First-principles data

## K3Ac3ZrS8 (R-3m)
HSE06 results
calculated band gap: 3.10 eV

## VAmSi$_2$O$_7$ (C2, no. 5)
HSE06 results
calculated band gap: 2.87 eV

## H$_6$O$_2$HfF$_6$ (P$\bar{3}$m1, no. 164)
HSE06 results
calculated band gap: 9.42 eV

## Mn$_2$BaPN (Cmcm, no. 63)
HSE06 results
calculated band gap: 1.10 eV

## Ti$_4$SbN$_2$S (P$\bar{6}$m2, no. 187)
r2SCAN results
calculated band gap: 0.00 eV

## Bi$_5$InSr$_8$ (I$\bar{4}$, no. 82)
HSE06 results
calculated band gap: 0.00 eV

## PuAuKS$_3$ (Cmcm, no. 63)
r2SCAN+rVV10 results
calculated band gap: 0.30 eV

## Pa$_2$H$_4$Te$_3$ (C2/m, no. 12)
HSE06 results
calculated band gap: 1.05 eV

## Zn$_2$BiCsCl$_8$ (R$\bar{3}$, no. 148)
HSE06 results
calculated band gap: 4.54 eV

## C$_{28}$H$_{26}$N$_2$Te$_2$ (P$\bar{1}$, no. 2)
HSE06 results
calculated band gap: 1.95 eV

## C$_{10}$H$_{12}$O$_4$ (P$\bar{1}$, no. 2)
HSE06 results
calculated band gap: 2.50 eV

## BiInPd (F$\bar{4}$3m, no. 216)
r2SCAN results
calculated band gap: 0.00 eV

## MnGa2S4 (Pm)
r2SCAN results
calculated band gap: 1.51 eV
observed: MnGa2S4 (I-4): band gap = 3.47 eV (single crystal, in the basal plane, spectroscopic ellipsometry)

## aluminate sodalite Al$_6$Ca$_4$O$_{12}$Te
GW (G0W0@r2SCAN) results
calculated band gap: 5.49 eV

## CoBaF$_5$ (P2$_1$2$_1$2$_1$, no. 19)
HSE06 results
calculated band gap: 4.27 eV

## Cu$_2$PtMn (P4/mmm, no. 123)
r2SCAN results
calculated band gap: 0.00 eV

## AgY$_2$LiS$_4$ (P2/m, no. 10)
HSE06 results
calculated band gap: 2.67 eV

## Al$_3$TbSrO$_7$ (Cmm2, no. 35)
r2SCAN results
remark: 4f levels left out
calculated band gap: 4.93 eV

## AgCuZrSe3 (Cmcm)
HSE06 results
calculated band gap: 0.85 eV

## MnCa$_2$TlCl$_8$ (P2/m, no. 10)
r2SCAN+U+rVV10 results
calculated band gap: 0.18 eV

## SnGe$_7$ (P$\bar{4}$3m, no. 215)
HSE06 results
calculated band gap: 0.13 eV
observed: SnGe7 (alloy, Fd-3m): band gap = 0.49 eV (film, 4 K, photoluminescence peak)

## CrTeSe4 (P2/m)
HSE06 results
calculated band gap: 0.00 eV

## Eu$_4$Ge$_4$O$_{11}$ (Cmm2, no. 35)
r2SCAN results
calculated band gap: 0.00 eV

## Pt$_2$IrLi (Cmmm, no. 65)
HSE06 results
calculated band gap: 0.00 eV